First-principles data

full matrix elements in PBEsol, on HSE06's bands predicts that MoTe2 (space group R3m) has a full-matrix-element hole mobility of 48 cm²/Vs.
HSE predicts that SrGeO3 (space group P-1) has a calculated minimum direct band gap of 5.11 eV. When SrGeO3 (cubic perovskite, Pm-3m) is measured, the smallest direct gap is 3.5 eV.
r2SCAN, with independent particles gives cubic Ca-Ag-In compound Ca2AgIn (space group Fm-3m, No. 225) a film extinction coefficient at 193 nm of 1.58, a n (film, λ = 193 nm) of 1.10 and a thickness needed to block 193 nm light to OD 3 of 71 nm.
full matrix elements in PBEsol, on HSE06's bands predicts that tetragonal thallium indium ditelluride has a full-matrix-element hole mobility of 82 cm²/Vs.